Computed values

Crystal  Space group  System  Functional  Remark  Result  experiment
CsIBrF  I4/mmm  -  PBEsol+D3(BJ)  doubtful: it includes the strain energy of another functional's geometry  mixing energy relative to CsI2F and CsBr2F in the P4/mmm structure -9.487 meV/atom  -
lead(II) telluride  -  (11-20) surface slab, ≈11 Å thick, Pb → Ge substitution at the outermost Pb sites  LDA  -  work function φ 4.79 eV  -
Y6GaSb2(10-10) surface  P-62m, no. 189  film 7.1 angstroms in thickness  PBEsol  -  near-Fermi-level density of states (DOS, window half-width ≈ 0.2 eV) 1.565 states/eV per atom  -
Mg3RhPt2In3(10-10) surface  P-62m, no. 189  film 20.0 angstroms in thickness  HSE12  -  work function φ 4.13 eV  -
ordered CaBiO2I0.75Br0.25  Cm, no. 8  -  r²SCAN  doubtful: it includes the strain energy of another functional's geometry  mixing energy relative to CaBiO2I and CaBiO2Br in the Cmcm structure 2.694 meV/atom  -
RhTeCl  C2/m, no. 12  atomically thin sheet, 2-layer slab  HSEsol  -  E_vac − E_CBM 4.28 eV  -
Nb4W3C3N4  P3m1  -  HSE06  -  second-order elastic constant C33 898.2 GPa; second-order elastic constant C44 237.6 GPa; Voigt-Reuss-Hill Poisson ratio ν_VRH 0.220  -
Y3CuGeSe7  P63, no. 173  Mn_{Cu} defect, site fraction 1/4  r²SCAN  doubtful: the moment doesn't fit the electron count, so bands are partly filled on this k-mesh  computed widest band gap in the vicinity of the Fermi level 1.130 eV; computed HOMO-LUMO gap 0.000 eV  -
In2AlN2As  Imm2  -  LDA  -  near-Fermi-level density of states (DOS, window half-width ≈ 0.2 eV) 0.044 states/eV per atom  -
Zn3Ta2O8  C2/c  Cd substituting for Zn (site 1 of 2), 1 in 6  HSEsol+SOC  -  computed widest band gap in the vicinity of the Fermi level 5.045 eV; computed HOMO-LUMO gap 5.045 eV  undoped Zn3Ta2O8 (C2/c): band gap = 4.5 eV (powder, UV-Vis diffuse reflectance)
Hf4PtS10  C2/m, no. 12  -  HSE06+D3(BJ)  doubtful: it includes the strain energy of another functional's geometry  E_f -1.56 eV atom⁻¹  -
Sn2Ge8Se5STe4  Amm2  -  r²SCAN  -  E_f -0.13 eV atom⁻¹  -
NbCr2S6  C2/m, no. 12  -  r²SCAN+rVV10  -  near-Fermi-level density of states (DOS, window half-width ≈ 0.4 eV) 0.401 states/eV per atom; electron spin polarization in an energy window around EF 64.57 %; largest single-site spin moment (m_max) 2.816 μB  -
SnGe2SiSe8  P2  -  revPBE0  -  computed E_gap 3.47 eV  -
V13Pd3  Amm2, no. 38  Pd_{V}^0 defect (site 2 of 7), 32-atom host supercell, Pd-rich regime  r²SCAN  -  ΔEf -0.62 eV  -
Fe3Co2Pd(110) surface  P4/mmm, no. 123  film 3.8 angstroms in thickness  PBEsol+SOC  -  γ_surf 2.40 J m-2  -
WFePt2  P4/mmm, no. 123  -  HSEsol  -  near-Fermi-level density of states (DOS, window half-width ≈ 0.2 eV) 0.308 states/eV per atom; electron spin polarization in an energy window around EF -13.14 %; largest single-site spin moment (m_max) 3.466 μB  -
Nb2W2Mo  Fmm2  -  rev-vdW-DF2  -  near-Fermi-level density of states (DOS, window half-width ≈ 0.2 eV) 0.547 states/eV per atom  -
CaPd4Ga2Al  R-3m, no. 166  -  PBEsol  -  near-Fermi-level density of states (DOS, window half-width ≈ 0.2 eV) 0.382 states/eV per atom  -
LaNiRhSn2  P4/nmm  (100) surface, 6.6 Å film  PET-OMat-S (machine-learned potential)  -  γ_surf 1.01 J m-2  -
Cs2HfCl4Br2(100) surface  C2/m, no. 12  film 6.4 angstroms in thickness  PBEsol  -  γ_surf 0.10 J m-2  -
BeZnTe2  Pna21  (010) surface, 4.1 Å film  PBEsol+U  doubtful: it includes the strain energy of another functional's geometry  γ_surf 0.33 J m-2  -
CsCo2P2(100) surface  I4/mmm, no. 139  film 7.3 angstroms in thickness  PBEsol  -  γ_surf 1.15 J m-2  -
ScInGa2O6  Imm2, no. 44  -  HSE06  -  mean Sc–neighbor distance (6 nearest neighbors) 2.141 angstrom  -